| Formula | Space group | Case | expt. | Functional | Result |
|---|---|---|---|---|---|
| Ti4CoSi | I422, no. 97 | - | - | WC | density of states within about 0.2 eV of the Fermi energy 1.403 states/eV per atom |
| SrLaAu2Sb2 | P-3m1, no. 164 | - | - | OFR2 | computed electronic band gap 0.00 eV |
| MgAlGaSnAs4 | I-4, no. 82 | - | - | HSE | computed electronic band gap 1.50 eV |
| PtPb3SeTe3 | R3m, no. 160 | - | - | r²SCAN | density of states within about 0.2 eV of the Fermi energy 0.410 states/eV per atom |
| TaIr | P4/mmm | - | - | PBEsol+SOC | formation energy -0.59 eV/atom |
| Lu2SbO2 | I4/mmm, no. 139 | - | - | GGA-PBEsol | out-of-plane (c-axis) ρλ product 3672 10⁻¹⁶ Ω m² |
| ZrV2C | Cmcm, no. 63 | - | - | r²SCAN | electron-phonon coupling parameter 0.427; electronic mean free path ℓ at 300 K 3.632 nm |
| Ge4SnSSe4 | R3m, no. 160 | uniaxial strain ∥ [1-100]: +2.25%, transverse dimensions constant | - | GGA-PBEsol | lowest zone-center optical phonon frequency (negative if imaginary) 39.38 cm^-1 |
| Sc2Si3 | Imm2 | - | - | r²SCAN | D_calc 3.181 g/cc; average distance from each atom to its closest neighbor 2.498 angstrom; unit cell dimension a 3.720 angstrom; lattice constant b 3.739 angstrom; c 13.07 angstrom; average distance from the Sc site to its first coordination shell 2.855 angstrom |
| BaAu | R-3m, no. 166 | - | - | LAK | formation energy -0.73 eV/atom |
| ZnIn2O2Se2 | C2, no. 5 | - | - | SevenNet-0 (machine-learned potential) | GH 13.63 GPa; isotropic Young's modulus in the Voigt–Reuss–Hill (VRH) scheme 37.32 GPa; Poisson's ratio (Voigt–Reuss–Hill average) 0.369; polycrystalline longitudinal sound velocity 3.616 km s⁻¹; polycrystalline transverse sound velocity 1.646 km s⁻¹; elastic Debye temperature θD 194.6 K |
| Lu10CuAu | I4/mmm | - | - | GGA-PBEsol | lowest zone-center optical phonon frequency (negative if imaginary) 44.81 cm^-1 |
| TaNb2W2Ti | Cmmm | - | - | GGA-PBEsol | lowest zone-center optical phonon frequency (negative if imaginary) 51.06 cm^-1 |
| Al2NP | P3m1 | - | - | r²SCAN | volume 15.0 Å³ per atom |
| Al2AsPSe8 | C2, no. 5 | - | - | PBE0 | computed electronic band gap 2.05 eV |
| MnP-type PdSi | Pnma | -1.2% biaxial strain in the (100) plane | - | HSE | lowest zone-center optical phonon frequency (negative if imaginary) 94.83 cm^-1 |
| Na2CaO2 | P-3m1, no. 164 | - | - | DD-RSH-CAM | computed lowest direct bandgap 5.963 eV |
| Pt4Pd5Au3 | Cm, no. 8 | - | - | EAM (force field) | polycrystalline transverse sound velocity 1.654 km s⁻¹; elastic Debye temperature θD 224.5 K |
| K3Zn2F7 | I4/mmm | +2.4% biaxial strain in the (100) plane | unstrained K3Zn2F7 (I4/mmm): volume = 14.54 Å³/atom (diffraction) | GGA-PBEsol | volume 14.9 Å³ per atom |
| Y2InAlS6 | R3 | - | - | MACE-MPA-0+D3(BJ) (machine-learned potential) | lowest zone-center optical phonon frequency (negative if imaginary) 74.28 cm^-1 |
| Zr3PdPt2Zn3In3 | Imm2, no. 44 | - | - | GGA-PBEsol | lowest zone-center optical phonon frequency (negative if imaginary) 34.70 cm^-1 |
| KCaBr3 | Cmcm, no. 63 | biaxial ε∥ = -2.25%, (001) plane | - | WC | energy relative to the unstrained structure 3.670 meV/atom; half-trace of the in-plane stress tensor (compression negative) -0.868 GPa |
| YZr2N3 | P-3m1, no. 164 | - | - | SCAN+rVV10 | volume 12.7 Å³ per atom |
| Nb3Al2 | P4/mbm | - | - | HSE | volume 16.9 Å³ per atom |